First-principles data

Crystal & Symmetry & Case & Functional & Remark & Result & measured \\
\hline
NbO6Pb2Sn & R3m, #160 & - & PBEsol & - & frequency of the lowest Γ-point optical mode (negative values denote imaginary frequencies) -98.35 1/cm & - \\
La4Mg3Ga & R-3m & +3% uniaxial strain along [1-100], other dimensions held & MACE-MPA-0 (machine-learned potential) & without LO-TO splitting & highest Γ-point phonon frequency 194 1/cm & - \\
Br3ClCsOV & P1, #1 & constrained to the RbVOBr3Cl lattice & rVV10 & - & frequency of the lowest Γ-point optical mode (negative values denote imaginary frequencies) 60.01 1/cm & - \\
AgMgPdY & F-43m, #216 & - & PBEsol & - & ν_VRH 0.390; longitudinal sound velocity v_l (polycrystalline) 4.030 km s⁻¹; polycrystalline transverse sound velocity 1.714 km s⁻¹; θ_D from elastic constants 214.4 K; elastic stiffness coefficient c11 113.9 GPa; elastic stiffness coefficient c12 72.61 GPa & - \\
Ag2AuCl6Rb3 & C2/m, #12 & constrained to the K3Ag2AuCl6 lattice & PBEsol & - & ⟨d_NN⟩ 2.476 Å; average Rb-site bond length (6 nearest neighbors) 3.128 Å & - \\
F2HK & R-3m, #166 & - & PBEsol & - & volume per atom 17.0 Å³ per atom & F2HK (I4/mcm): volume 13.68 Å³/atom (diffraction) \\
M-type LuTaO4 & C2/c & -2.4% biaxial strain in the (001) plane & PET-MAD-S 1.6 (machine-learned potential) & - & volume per atom 11.5 Å³ per atom & unstrained LuTaO4 (P2/c): volume 11.92 Å³/atom (diffraction) \\
GaIn6N8Sc & P3m1, #156 & - & r2SCAN & - & ΔH_f -0.36 eV atom⁻¹ & - \\
AgInS4Sn & I-4, #82 & - & PET-OMat-S (machine-learned potential) & without LO-TO splitting & highest Γ-point phonon frequency 322 1/cm & - \\
HHfITe & Cm, #8 & - & rVV10 & - & volume per atom 23.3 Å³ per atom & - \\
Hf2ZrTiN4 & P-6m2 & - & PBEsol & - & volume per atom 11.0 Å³ per atom & - \\
Sr4BiTe2Br & I4/mmm & - & HSEsol & - & volume per atom 36.1 Å³ per atom & - \\
LaMn2Ga2 & I4/mmm & - & MACE-MPA-0 (machine-learned potential) & not the ground state & volume per atom 19.8 Å³ per atom & - \\
ScNi4In & F-43m & - & SCAN & - & calculated E_gap 0.00 eV & - \\
Mg2O6Sn3Zn & Fmm2, #42 & - & PBEsol & - & polycrystalline transverse sound velocity 2.003 km s⁻¹; θ_D from elastic constants 264.2 K & - \\
O2Ti-II & Pbcn, #60 & - & PET-OMAD-S (machine-learned potential) & - & orientation-averaged phonon thermal conductivity at 300 K 6.456 W/m·K; average κ_L at 300 K (isotopically pure) 6.479 W/m·K & O2Ti (phase not stated): thermal conductivity 8.48 W/(m K) (polycrystal, 300 K) \\
Hg2Mg2Te5Zn & R3m, #160 & - & HLE17 & - & electron effective mass m* 0.09 m_0 & - \\
CrPt5 & P4/mmm & - & MACE-MPA-0 (machine-learned potential) & - & elastic stiffness coefficient c44 74.59 GPa; ν_VRH 0.363; longitudinal sound velocity v_l (polycrystalline) 4.168 km s⁻¹; polycrystalline transverse sound velocity 1.933 km s⁻¹; θ_D from elastic constants 262.0 K & - \\
MoS4Te & P2/m, #10 & - & rVV10 & doubtful: it relaxed to a cell whose proportions differ from the given one's by over 8% & ΔH_f -0.29 eV atom⁻¹ & - \\
Al3As3In2P2 & R3m, #160 & +1% (0001) biaxial strain & r2SCAN & - & calculated E_gap 1.78 eV & - \\
ordered HgS0.25Se0.75 & Cm, #8 & - & LDA & - & volume per atom 27.9 Å³ per atom & - \\
Si11Sn & Pmm2, #25 & - & r2SCAN & - & calculated smallest valence-to-conduction band gap at the same k-point 0.493 eV & - \\
Cu2HgSe4Si & I-42m, #121 & -3% (001) biaxial strain & HISS+SOC & - & calculated E_gap 1.67 eV & - \\
Ga2MgN4Si & I-42m, #121 & - & r2SCAN & without LO-TO splitting & highest Γ-point phonon frequency 808 1/cm & - \\
Ge8Pb3Si & P1, #1 & - & PET-OMat-S (machine-learned potential) & - & ΔH_f 0.17 eV atom⁻¹ & - \\
Al2Cu2S2SeTe & Cm, #8 & - & r²SCAN+SOC & - & ΔH_f -0.59 eV atom⁻¹ & - \\
BiNa2O4Y & P2/m, #10 & - & HSE06 & - & frequency of the lowest Γ-point optical mode (negative values denote imaginary frequencies) -39.78 1/cm & - \\
BeSe4Zn3 & P-4m2, #115 & - & DD-RSH-CAM & - & calculated smallest valence-to-conduction band gap at the same k-point 3.433 eV & - \\
PtS2SnTe2 & P2/m, #10 & -2.4% [100] uniaxial strain & optB88-vdW & - & frequency of the lowest Γ-point optical mode (negative values denote imaginary frequencies) 70.37 1/cm & - \\
CdF6Hf & Fm-3m, #225 & at 16 GPa & HISS & - & calculated smallest valence-to-conduction band gap at the same k-point 9.828 eV & - \\
hcp Ar & P63/mmc & at 4 GPa & PET-OMat-S+D3(BJ) (machine-learned potential) & - & volume per atom 29.7 Å³ per atom & - \\
As3Ga2In2Sb & Fmm2, #42 & - & MACE-MPA-0 (machine-learned potential) & - & Voigt–Reuss–Hill shear modulus 23.48 GPa; VRH Young's modulus 61.04 GPa; maximum zone-centre phonon frequency ω_max of the modelled cell 223.2 1/cm; ν_VRH 0.300; empirically estimated Vickers hardness 3.545 GPa; longitudinal sound velocity v_l (polycrystalline) 3.951 km s⁻¹ & - \\